Simulation summary

When Ir$_3$NaB in P6/mmm is calculated with r2SCAN+SOC, the calculated electronic band gap is 0.00 eV. When ordered MgSi$_{0.5}$Ge$_{0.5}$N$_2$ in Pc is calculated with HSEsol, the calculated electronic band gap is 4.83 eV. When NbSr$_2$O$_4$ in I4/mmm (at 5 GPa) is calculated with TM, the calculated electronic band gap is 0.00 eV. We ran DFT (PBEsol) on Mo$_2$Zr$_3$ in R-3m and found that its calculated electronic band gap is 0.00 eV. Experimentally, unstrained YSi2 (phase not stated) has a band gap of 0 eV (metallic, no gap). We ran HSE06 hybrid DFT on ThSi2-type yttrium disilicide in I4$_1$/amd (-1.5% biaxial strain in the (110) plane) and found that its calculated electronic band gap is 0.00 eV. When Na$_6$OTe$_2$ in Fm-3m is calculated with WC, the calculated electronic band gap is 0.81 eV. We ran DFT-LDA on Mg3BN3 in P4/mmm and found that its calculated electronic band gap is 0.00 eV. In the lab, BaZrO3 (Pm-3m) shows a band gap of 4.93 eV (powder, diffuse reflectance). We ran optB86b-vdW on cubic BZO in Pm-3m and found that its calculated electronic band gap is 3.23 eV. When ThSrF$_6$ in Fm-3m is calculated with DFT (PBEsol), the calculated electronic band gap is 6.92 eV. We ran WC on AgCu$_3$Cs$_4$ in Pmm2 (+2% biaxial strain in the (001) plane, other dimensions held) and found that its calculated electronic band gap is 0.00 eV. We ran MS-PBEl on VWTa$_4$ in P4/mmm and found that its calculated electronic band gap is 0.00 eV. When CdRb$_2$F$_2$Cl$_2$ in I4/mmm is calculated with DD-RSH-CAM+SOC, the calculated electronic band gap is 8.03 eV.